Calculated properties

AgAuZnCl4 in I-4 by r2SCAN+D4 -> me* 0.36 m_0
TlInCd2F4Cl2 in #107, P = 4 GPa by HSE06 -> calculated E_gap 2.57 eV
NiAs-type magnesium telluride, shear strain of +3% between the [1-100] and [11-20] directions by r2SCAN+D3(BJ)-ATM -> calculated minimum direct band gap 2.845 eV [observed: unstrained MgTe (zincblende, F-43m): band gap 3.4 eV (direct, low temperature)]
calcium gallium bismuth antimonide (Ca3Ga6BiSb2) in #12 by PBEsol -> compression modulus 45 GPa
Si6GeC5 in P31m by AFQMC -> energy of cohesion 5.919 eV per atom
SrAlPd2Ga intermetallic in #119, using the SrMgPd2Ga cell parameters by r²SCAN -> basal-plane resistivity due to electron-phonon scattering at 300 K 10.40 μΩ-cm, phonon resistivity ρph parallel to c at T = 300 K 32.57 μΩ-cm, electron-phonon coupling parameter 0.421, electron mean free path at 300 K 9.092 nm
Be2ZnHgS4 in P-42m by r²SCAN (remark: without LO-TO splitting) -> highest-frequency Γ mode without LO–TO splitting 536 cm⁻¹
In in P63/mmc, started as P63/mmc by PBEsol (remark: doubtful) -> Fermi velocity averaged over the Fermi surface 10.37 10⁵ m/s
KAlSe2O8 in #12 by rMS-RPBEl (remark: doubtful) -> directionally averaged hole effective mass (harmonic mean) 2.641 m_0
HfTa intermetallic in #227, using the HfW cell parameters by r²SCAN (remark: without LO-TO splitting) -> highest-frequency Γ mode without LO–TO splitting 166 cm⁻¹
SnInSeS in #160 by r²SCAN (remark: without LO-TO splitting) -> highest-frequency Γ mode without LO–TO splitting 158 cm⁻¹
CsSbO2 in #15 by AM05 -> average volume per atom 24.2 Å^3/atom
ordered In0.5Al0.5P in #115, +1.5% isotropic strain within the (100) plane by HSE06 -> calculated minimum direct band gap 2.031 eV [observed: In0.5Al0.5P (alloy, F-43m): smallest direct gap 2.61 eV (film, 6e+17 carriers per cm³, p-type cladding layer in laser structure, photoreflectance)]
Ir4P4Te3S in #146, +1.5% isotropic strain within the (0001) plane by r2SCAN+D3(BJ) -> average volume per atom 17.9 Å^3/atom
Li2CaSi in F-43m by PBEsol (remark: doubtful: the gap is so narrow that the bands may be inverted) -> me* 0.37 m_0
cobalt platinum silicide (CoPt3Si8) in #65 by r²SCAN -> volumetric mass density 8.000 g/cm3, average nearest-neighbor distance 2.377 angstrom, unit cell dimension a 7.991 angstrom, unit cell dimension b 11.39 angstrom, c-axis lattice parameter 3.963 angstrom, Pt-site bond length averaged over the 8 nearest neighbours 2.484 angstrom
Ba2LuPO6 in #225, (001)-plane biaxial strain: +1.6%, cell clamped out of plane by HISS+SOC -> calculated E_gap 7.01 eV
BaLa3 intermetallic in #123 by PBEsol -> average volume per atom 37.7 Å^3/atom
sodium silver bromide (NaAg4Br5) in #139, +1.6% isotropic strain within the (001) plane by HSE06 -> average volume per atom 25.5 Å^3/atom
SnPbSeTe in #26 by r2SCAN+rVV10 (remark: without LO-TO splitting) -> highest-frequency Γ mode without LO–TO splitting 190 cm⁻¹
Al4P3Sb in Amm2, +2% uniaxial strain along [100], other dimensions held by AM05 -> calculated E_gap 0.57 eV
rubidium barium tantalum oxide (RbBa2TaO5) in #71, +0.8% isotropic strain within the (010) plane by PBEsol -> lowest zone-center optical phonon frequency (negative if imaginary) 47.74 cm⁻¹, average ε∞ 4.202, polarization-averaged long-wavelength refractive index 2.050
VSnO4 in Cmmm by HSE06 -> calculated E_gap 2.74 eV
AuGa intermetallic in #11 by PBEsol -> average volume per atom 17.1 Å^3/atom [observed: AuGa (Pnma): volume 17.14 Å³/atom (diffraction)]